First-principles data

[optB86b-vdW] WTe2, sheet: electron work function = 4.52 eV
[SCAN] hexagonal TaGa2 (P6/mmm): density of electronic states g(E) within roughly 0.2 eV on either side of the Fermi level = 0.486 states/eV per atom, average band velocity magnitude at EF = 4.726 10⁵ m/s
[r2SCAN] gray tin (Sn), +1.5% biaxial (001) strain at constant perpendicular cell length: calculated band gap Eg = 0.00 eV; vs measured: unstrained Sn (Fd-3m): band gap 0 eV (at an unstated temperature)
[PBE+U] tetragonal EuRh9Ge4 (I4/mcm): E_f = -0.41 eV atom⁻¹
[r2SCAN+rVV10] monoclinic Ti2IrPtSi4 (Pm), +1% strain applied along the [010] axis: calculated band gap Eg = 0.00 eV
[PET-OMAD-S (machine-learned potential)] TaN (P-62m), +3% biaxial strain in the (0001) plane: E_strain = 37.80 meV atom⁻¹, average in-plane stress (tensile positive) = 17.19 GPa
[r2SCAN] KNbS3 (R3m): C44 = 1.76 GPa
[MACE-MPA-0 (machine-learned potential)] monoclinic MgCd2ZnO4 (Pm), under biaxial strain of -0.8% in the (100) plane: cell volume per atom = 14.3 A^3/atom
[r2SCAN] MgRuSn4 (I4/mcm), +2.4% biaxial strain in the (001) plane (remark: doubtful): density of electronic states g(E) within roughly 0.4 eV on either side of the Fermi level = 0.253 states/eV per atom
[PBEsol] monoclinic CdMnTe2 (Cm) (remark: doubtful: the k-points may have missed a band edge, or a crossing of bands): reciprocal of the direction-averaged inverse hole effective mass = 0.394 m_0
[AM05] rhombohedral YTlO3 (R32): reciprocal of the direction-averaged inverse hole effective mass = 1.952 m_0
[PBEsol] hexagonal In2GaAlO6 (P-6m2): calculated direct band gap = 2.107 eV